Simulation summary

- (110) intermetallic Ta$_{2}$VFe surface (P4/mmm), thickness t = 8.7 Å: MGGAC calculated bandgap energy 0.00 eV
- Bi5SbS3Te6 (Cm), sheet, 2 layers: r2SCAN+D3(BJ)+SOC calculated bandgap energy 0.00 eV
- intermetallic VMo$_{2}$ (I4/mmm): HSE06 calculated bandgap energy 0.00 eV
- Ru5Ir6Co (Immm): vdW-DF2 calculated bandgap energy 0.00 eV
- Ta$_{2}$Nb$_{2}$CN$_{3}$ (P$\bar{3}$m1): HSE06 calculated bandgap energy 0.00 eV
- zirconium selenide ZrSe$_{2}$ (P6$_{3}$mc), isolated sheet, 4-layer: HSE12 calculated bandgap energy 1.32 eV [measured: ZrSe2 (P-3m1): band gap 1.1 eV (film, doped, 1 layer, 300 K, ARPES)]
- AlB$_{3}$N$_{2}$P$_{2}$ (Cm): GW (G0W0 from PBEsol) calculated bandgap energy 2.46 eV
- tetragonal Mn2YGeSi(100) surface (I4mm, #107), 7.7 Å slab: HSE06 calculated bandgap energy 0.00 eV